* strontium lanthanum gallate (I4mm, #107), (110)-plane biaxial strain: -0.75%: PET-OMat-S+D3(BJ) (machine-learned potential) atomic volume 13.3 A^3/atom
* AlB2As3 (P-6m2), at 6 GPa: PBE+D3(BJ) atomic volume 15.9 A^3/atom
* silicon: PBEsol atomic volume 20.1 A^3/atom; vs expt.: volume 20.02 Å³/atom (298 K, diffraction)
* BaSrHfTiO6 (Pmmm, #47): PBEsol atomic volume 13.1 A^3/atom
* In4GaPAs4 (I4mm), -1.5% uniaxial strain along [100]: PBE atomic volume 22.4 A^3/atom
* Ti4CoNi3Si4 (Pm), +1% biaxial strain in the (001) plane: PBE atomic volume 13.3 A^3/atom
* W2MoGeSi5 (Cm), +3% biaxial strain in the (100) plane: PBEsol atomic volume 14.3 A^3/atom
* MoReS2Se2 (P3m1, #156): PBE+D3(BJ) atomic volume 18.1 A^3/atom
* PtNi3Al4 (Pm, #6), +2% uniaxial deformation along [010]: PBE atomic volume 13.2 A^3/atom
* Ba2ZrSnO6 (Fm-3m, #225): MACE-MPA-0+D3(BJ) (machine-learned potential) atomic volume 14.7 A^3/atom
* HCrO2 (Pnma): SevenNet-0 (machine-learned potential) atomic volume 8.6 A^3/atom; vs expt.: HCrO2 (Pmn21): volume 7.70 Å³/atom (diffraction)
* Nb3ZrO8 (Pmm2, #25): MACE-MPA-0 (machine-learned potential) atomic volume 11.2 A^3/atom
* WMoN (R3m, #160), external pressure of 4.5 GPa: SevenNet-l3i5 (machine-learned potential) atomic volume 12.0 A^3/atom
* ordered Sn0.25Ge0.375Si0.375 (Cm, #8), +2.4% uniaxial deformation along [100]: PBEsol atomic volume 24.7 A^3/atom
* hcp cesium: r2SCAN atomic volume 124.7 A^3/atom; vs expt.: Cs (Im-3m): volume 110.45 Å³/atom (5 K, diffraction)
* InAl2BP4 (R3m, #160): PET-MAD-S 1.6 (machine-learned potential) atomic volume 19.5 A^3/atom
* rock-salt SnP (Fm-3m): PBE+D3(BJ) atomic volume 21.4 A^3/atom
* Hf4NbN5 (R-3m, #166): r2SCAN atomic volume 11.3 A^3/atom
* AuGaTe2 (P4/nmm, #129), (001)-plane biaxial strain: -1.5%: PBE atomic volume 24.3 A^3/atom
* ordered W0.5Mo0.5O3 (Fm-3m, #225), (001)-plane biaxial strain: +2%: PET-OMat-S (machine-learned potential) atomic volume 14.6 A^3/atom
* LaVSe4 (P-6m2): PBE+D3(BJ) atomic volume 24.6 A^3/atom
* Ti6Co8Ni8Si7 (Fm-3m, #225): PBE atomic volume 11.9 A^3/atom
* ordered W0.375Mo0.625N (P-3m1, #164): PET-OMat-S (machine-learned potential) atomic volume 10.2 A^3/atom
* indium (P6/mmm, #191): PET-OMAD-S (machine-learned potential) atomic volume 25.7 A^3/atom; vs expt.: In (I4/mmm): volume 25.49 Å³/atom (diffraction)